Calculated properties

| Formula | Space group | Case | Theory | Remark | Result | experiment |
|---|---|---|---|---|---|---|
| La2Se3 | P-3m1 | - | PET-OMat-S (machine-learned potential) | - | directionally averaged lattice thermal conductivity κ_L at 300 K 1.044 W m-1 K-1; basal-plane (⊥ c) lattice thermal conductivity at T = 300 K 0.899 W m-1 K-1; c-axis lattice thermal conductivity at 300 K 1.333 W m-1 K-1; κ_l,avg (300 K, no isotope scattering) 1.048 W m-1 K-1 | - |
| Al2GaP2As | P3m1 | - | PET-MAD-S 1.6 (machine-learned potential) | - | directionally averaged lattice thermal conductivity κ_L at 300 K 41.61 W m-1 K-1; basal-plane (⊥ c) lattice thermal conductivity at T = 300 K 48.86 W m-1 K-1; c-axis lattice thermal conductivity at 300 K 27.13 W m-1 K-1; κ_l,avg (300 K, no isotope scattering) 42.16 W m-1 K-1 | - |
| Si | - | at 6 GPa | PET-MAD-S 1.6 (machine-learned potential) | - | directionally averaged lattice thermal conductivity κ_L at 300 K 170.5 W m-1 K-1; κ_l,avg (300 K, no isotope scattering) 180.4 W m-1 K-1 | Si (diamond, Fd-3m) at ambient pressure: thermal conductivity = 148 W/(m K) |
| 3C-SiC | F-43m | - | PBEsol | - | directionally averaged lattice thermal conductivity κ_L at 300 K 462.6 W m-1 K-1; κ_l,avg (300 K, no isotope scattering) 539.8 W m-1 K-1 | thermal conductivity = 490 W/(m K) (β (3C), single crystal, 300 K) |
| wurtzite GaN | P63mc | -1% uniaxial strain along [0001] | PET-OMat-S (machine-learned potential) | - | directionally averaged lattice thermal conductivity κ_L at 300 K 200.3 W m-1 K-1; basal-plane (⊥ c) lattice thermal conductivity at T = 300 K 201.6 W m-1 K-1; c-axis lattice thermal conductivity at 300 K 197.8 W m-1 K-1; κ_l,avg (300 K, no isotope scattering) 268.5 W m-1 K-1 | GaN (P63mc): thermal conductivity = 2 W/(cm K), or 200 W/(m K) (single crystal, 1e+18 carriers per cm³, in the basal plane, 298 K, n-type, laser flash); unstrained GaN (P63mc): thermal conductivity = 200 W/(m K) (along c); unstrained GaN (wurtzite, P63mc): thermal conductivity = 2.3 W/(cm K) |
| Ca3SrO4 | Pm-3m | - | PBEsol | - | directionally averaged lattice thermal conductivity κ_L at 300 K 9.869 W m-1 K-1; κ_l,avg (300 K, no isotope scattering) 9.941 W m-1 K-1 | - |
| Cd2SSe | P-4m2 | - | PET-MAD-S 1.6 (machine-learned potential) | - | directionally averaged lattice thermal conductivity κ_L at 300 K 9.339 W m-1 K-1; basal-plane (⊥ c) lattice thermal conductivity at T = 300 K 9.291 W m-1 K-1; c-axis lattice thermal conductivity at 300 K 9.437 W m-1 K-1; κ_l,avg (300 K, no isotope scattering) 9.651 W m-1 K-1 | - |
| zinc-blende AlP | - | - | PBEsol | - | directionally averaged lattice thermal conductivity κ_L at 300 K 83.84 W m-1 K-1; κ_l,avg (300 K, no isotope scattering) 83.84 W m-1 K-1 | thermal conductivity = 92 W/(m K) (sphalerite, 300 K) |
| double perovskite WZnBa2O6 | - | at 8 GPa | PET-OMat-S (machine-learned potential) | - | directionally averaged lattice thermal conductivity κ_L at 300 K 5.522 W m-1 K-1; κ_l,avg (300 K, no isotope scattering) 5.577 W m-1 K-1 | - |
| zinc-blende ZnS | F-43m | +3% biaxial strain in the (001) plane | PET-OMat-S (machine-learned potential) | - | directionally averaged lattice thermal conductivity κ_L at 300 K 23.59 W m-1 K-1; basal-plane (⊥ c) lattice thermal conductivity at T = 300 K 23.40 W m-1 K-1; c-axis lattice thermal conductivity at 300 K 23.95 W m-1 K-1; κ_l,avg (300 K, no isotope scattering) 24.94 W m-1 K-1 | unstrained ZnS (cubic, F-43m): thermal conductivity = 0.27 W/(cm K) (300 K) |
| marcasite-type FeSe2 | Pnnm | - | PET-MAD-S 1.6 (machine-learned potential) | - | directionally averaged lattice thermal conductivity κ_L at 300 K 27.35 W m-1 K-1; κ_l,avg (300 K, no isotope scattering) 32.54 W m-1 K-1 | thermal conductivity = 7.96 W/(m K) (polycrystal, 99.7% dense, 300 K, less the electrons' part, laser flash) |
| wurtzite ZnTe | P63mc | -2.4% biaxial strain in the (0001) plane | PET-MAD-S 1.6 (machine-learned potential) | - | directionally averaged lattice thermal conductivity κ_L at 300 K 29.53 W m-1 K-1; basal-plane (⊥ c) lattice thermal conductivity at T = 300 K 29.25 W m-1 K-1; c-axis lattice thermal conductivity at 300 K 30.10 W m-1 K-1; κ_l,avg (300 K, no isotope scattering) 31.09 W m-1 K-1 | unstrained ZnTe (F-43m): thermal conductivity = 13.21 W/(m K) (295 K, photopyroelectric diffusivity and effusivity), thermal conductivity = 18 W/(m K) (300 K); unstrained ZnTe (cubic, F-43m): thermal conductivity = 0.18 W/(cm K), or 18 W/(m K) (300 K) |
| rock-salt SrS | Fm-3m | +1.5% biaxial strain in the (111) plane | PET-MAD-S 1.6+D3(BJ) (machine-learned potential) | - | directionally averaged lattice thermal conductivity κ_L at 300 K 12.69 W m-1 K-1; basal-plane (⊥ c) lattice thermal conductivity at T = 300 K 12.92 W m-1 K-1; c-axis lattice thermal conductivity at 300 K 12.23 W m-1 K-1; κ_l,avg (300 K, no isotope scattering) 12.78 W m-1 K-1 | - |
| cubic diamond (C) | - | -0.8% biaxial strain in the (001) plane | PET-OMat-S (machine-learned potential) | - | directionally averaged lattice thermal conductivity κ_L at 300 K 2356 W m-1 K-1; basal-plane (⊥ c) lattice thermal conductivity at T = 300 K 2357 W m-1 K-1; c-axis lattice thermal conductivity at 300 K 2354 W m-1 K-1; κ_l,avg (300 K, no isotope scattering) 3329 W m-1 K-1 | unstrained C (diamond, Fd-3m): thermal conductivity = 2000 W/(m K), thermal conductivity = 2000 W/(m K) (293 K) |
| cubic BAs | F-43m | - | PBEsol | - | directionally averaged lattice thermal conductivity κ_L at 300 K 1203 W m-1 K-1; κ_l,avg (300 K, no isotope scattering) 1378 W m-1 K-1 | thermal conductivity = 1300 W/(m K) (cubic) |
| B2PSb | P-4m2 | at 6 GPa | PET-OMat-S (machine-learned potential) | - | directionally averaged lattice thermal conductivity κ_L at 300 K 234.8 W m-1 K-1; basal-plane (⊥ c) lattice thermal conductivity at T = 300 K 260.9 W m-1 K-1; c-axis lattice thermal conductivity at 300 K 182.6 W m-1 K-1; κ_l,avg (300 K, no isotope scattering) 305.9 W m-1 K-1 | - |
| AlGaAs2 | P3m1 | +2.4% uniaxial strain along [0001] | PET-OMAD-S (machine-learned potential) | - | directionally averaged lattice thermal conductivity κ_L at 300 K 28.01 W m-1 K-1; basal-plane (⊥ c) lattice thermal conductivity at T = 300 K 29.94 W m-1 K-1; c-axis lattice thermal conductivity at 300 K 24.16 W m-1 K-1; κ_l,avg (300 K, no isotope scattering) 28.41 W m-1 K-1 | unstrained Al0.5Ga0.5As (alloy, F-43m): thermal conductivity = 11 W/(m K) (alloy) |
| Al3InP4 | P-4m2 | - | PET-OMat-S (machine-learned potential) | - | directionally averaged lattice thermal conductivity κ_L at 300 K 28.60 W m-1 K-1; basal-plane (⊥ c) lattice thermal conductivity at T = 300 K 34.79 W m-1 K-1; c-axis lattice thermal conductivity at 300 K 16.22 W m-1 K-1; κ_l,avg (300 K, no isotope scattering) 28.65 W m-1 K-1 | - |
| LiF | - | at 6 GPa | PBEsol | - | directionally averaged lattice thermal conductivity κ_L at 300 K 24.61 W m-1 K-1; κ_l,avg (300 K, no isotope scattering) 24.89 W m-1 K-1 | LiF (Fm-3m) at ambient pressure: thermal conductivity = 11 W/(m K) |
| Mg2CaAs2 | P-3m1 | at 3 GPa | PET-OMat-S (machine-learned potential) | - | directionally averaged lattice thermal conductivity κ_L at 300 K 7.013 W m-1 K-1; basal-plane (⊥ c) lattice thermal conductivity at T = 300 K 7.204 W m-1 K-1; c-axis lattice thermal conductivity at 300 K 6.633 W m-1 K-1; κ_l,avg (300 K, no isotope scattering) 7.096 W m-1 K-1 | - |
| c-BN | - | - | PBEsol | - | directionally averaged lattice thermal conductivity κ_L at 300 K 876.5 W m-1 K-1; κ_l,avg (300 K, no isotope scattering) 1842 W m-1 K-1 | thermal conductivity = 6 W/(cm K) (cubic, polycrystal) |
| ZnSiN2 | P3m1 | at 1.5 GPa | PET-OMAD-S+D3(BJ) (machine-learned potential) | - | directionally averaged lattice thermal conductivity κ_L at 300 K 61.28 W m-1 K-1; basal-plane (⊥ c) lattice thermal conductivity at T = 300 K 68.38 W m-1 K-1; c-axis lattice thermal conductivity at 300 K 47.10 W m-1 K-1; κ_l,avg (300 K, no isotope scattering) 71.17 W m-1 K-1 | - |
| CaAl2Si2-type BaMg2As2 | P-3m1 | - | PET-OMat-S (machine-learned potential) | - | directionally averaged lattice thermal conductivity κ_L at 300 K 4.340 W m-1 K-1; basal-plane (⊥ c) lattice thermal conductivity at T = 300 K 4.645 W m-1 K-1; c-axis lattice thermal conductivity at 300 K 3.729 W m-1 K-1; κ_l,avg (300 K, no isotope scattering) 4.382 W m-1 K-1 | - |
| AlN | F-43m | - | PET-MAD-S 1.6 (machine-learned potential) | - | directionally averaged lattice thermal conductivity κ_L at 300 K 298.3 W m-1 K-1; κ_l,avg (300 K, no isotope scattering) 298.8 W m-1 K-1 | AlN (P63mc): thermal conductivity = 260 W/(m K) (ceramic, >99.8% purity) |
| B8PN7 | P3m1 | - | PBEsol | - | directionally averaged lattice thermal conductivity κ_L at 300 K 225.6 W m-1 K-1; basal-plane (⊥ c) lattice thermal conductivity at T = 300 K 220.5 W m-1 K-1; c-axis lattice thermal conductivity at 300 K 235.7 W m-1 K-1; κ_l,avg (300 K, no isotope scattering) 266.1 W m-1 K-1 | - |
| GaAlN2 | P-4m2 | - | PET-MAD-S 1.6 (machine-learned potential) | - | directionally averaged lattice thermal conductivity κ_L at 300 K 110.3 W m-1 K-1; basal-plane (⊥ c) lattice thermal conductivity at T = 300 K 128.3 W m-1 K-1; c-axis lattice thermal conductivity at 300 K 74.27 W m-1 K-1; κ_l,avg (300 K, no isotope scattering) 119.6 W m-1 K-1 | - |
| rock-salt CaSe | Fm-3m | at 2 GPa | PBEsol | - | directionally averaged lattice thermal conductivity κ_L at 300 K 18.85 W m-1 K-1; κ_l,avg (300 K, no isotope scattering) 20.63 W m-1 K-1 | - |
| GaAlO3 | R3m | - | rev-vdW-DF2 | doubtful | directionally averaged lattice thermal conductivity κ_L at 300 K 6.687 W m-1 K-1; basal-plane (⊥ c) lattice thermal conductivity at T = 300 K 7.738 W m-1 K-1; c-axis lattice thermal conductivity at 300 K 4.587 W m-1 K-1; κ_l,avg (300 K, no isotope scattering) 6.706 W m-1 K-1 | - |
| GeSiC2 | R3m | +1% biaxial strain in the (0001) plane | PET-OMAD-S+D3(BJ) (machine-learned potential) | - | directionally averaged lattice thermal conductivity κ_L at 300 K 172.2 W m-1 K-1; basal-plane (⊥ c) lattice thermal conductivity at T = 300 K 197.4 W m-1 K-1; c-axis lattice thermal conductivity at 300 K 121.9 W m-1 K-1; κ_l,avg (300 K, no isotope scattering) 230.1 W m-1 K-1 | - |
| rock-salt MgS | Fm-3m | - | PBEsol | - | directionally averaged lattice thermal conductivity κ_L at 300 K 18.70 W m-1 K-1; κ_l,avg (300 K, no isotope scattering) 19.73 W m-1 K-1 | - |
| BSb | F-43m | - | PET-OMat-S (machine-learned potential) | - | directionally averaged lattice thermal conductivity κ_L at 300 K 345.0 W m-1 K-1; κ_l,avg (300 K, no isotope scattering) 574.2 W m-1 K-1 | - |
| spinel Ga2ZnO4 | Fd-3m | - | PET-OMat-S (machine-learned potential) | - | directionally averaged lattice thermal conductivity κ_L at 300 K 18.19 W m-1 K-1; κ_l,avg (300 K, no isotope scattering) 18.46 W m-1 K-1 | thermal conductivity = 22.1 W/(m K) (spinel, single crystal, 298 K) |